First-principles data

BrHfISe2 (space group C2) | HSE06+D3 | formation enthalpy -1.1 eV per atom
O14Ru14SeZr42 (space group P1), no spin | r2SCAN | formation enthalpy -1.4 eV per atom
Al2S4Zn (space group I-4) | r2SCAN | formation enthalpy -1.2 eV per atom
AlBaGaSe4 (space group P4/nbm) | r²SCAN+rVV10 | formation enthalpy -1.4 eV per atom
Pd4Y (space group Imma) | r2SCAN | formation enthalpy -0.7 eV per atom
AsTe5Zr4 (space group C2/m) | r²SCAN+rVV10 | formation enthalpy -1.1 eV per atom
FeGaMnO4 (space group Imma) | r²SCAN+U | formation enthalpy -2.0 eV per atom
F5Tl3 (space group Pnma) | r2SCAN | formation enthalpy -2.0 eV per atom
NbRh6Zr (space group P63/mmc) | r2SCAN | formation enthalpy -0.6 eV per atom
chalcopyrite CuS2Tl | r2SCAN | formation enthalpy -0.3 eV per atom [expt.: formation enthalpy -93.59 kJ/mol (298 K, EMF with Cu4RbCl3I2 solid electrolyte)]
MgO4Sc2 (space group Fd-3m), no spin | r²SCAN+U+rVV10 | formation enthalpy -3.6 eV per atom
CuBSeS (space group Cc) | HSE06 | formation enthalpy -0.3 eV per atom
AgZn3InS5 (space group P1) | r²SCAN+rVV10 | formation enthalpy -0.8 eV per atom
NiB (space group Cmcm) | r²SCAN+rVV10 | formation enthalpy -0.3 eV per atom [expt.: formation enthalpy -46.4 kJ/mol, or -0.24 eV/atom (orthorhombic, 298 K)]
forsterite (Mg2SiO4) (space group Pnma), no spin | r²SCAN+rVV10 | formation enthalpy -3.1 eV per atom [expt.: Mg2SiO4 (Pnma): formation enthalpy -2174 kJ/mol, or -3.2189 eV/atom (298 K)]
Br3InSn (space group R3c) | r²SCAN+rVV10 | formation enthalpy -0.8 eV per atom
Bi3Te4 (space group R-3m) | r²SCAN+rVV10 | formation enthalpy -0.2 eV per atom
perovskite CoDyO3 | r2SCAN | formation enthalpy -2.6 eV per atom
BaPd5Si12 (space group C2/m) | r2SCAN | formation enthalpy -0.3 eV per atom
wurtzite CdSe (space group P63mc) | r²SCAN+rVV10 | formation enthalpy -0.7 eV per atom [expt.: formation enthalpy -0.7607 eV/atom (α, 298.15 K, Knudsen/torsion effusion)]
BBiO3 (space group P21/c) | r2SCAN | formation enthalpy -2.0 eV per atom
C48Cr47Mn (space group P-62m) | r2SCAN | formation enthalpy 0.1 eV per atom
CdGe11Ta18 (space group C2) | r2SCAN | formation enthalpy -0.3 eV per atom
BiCa6O8 (space group Fm-3m) | r2SCAN | formation enthalpy -2.8 eV per atom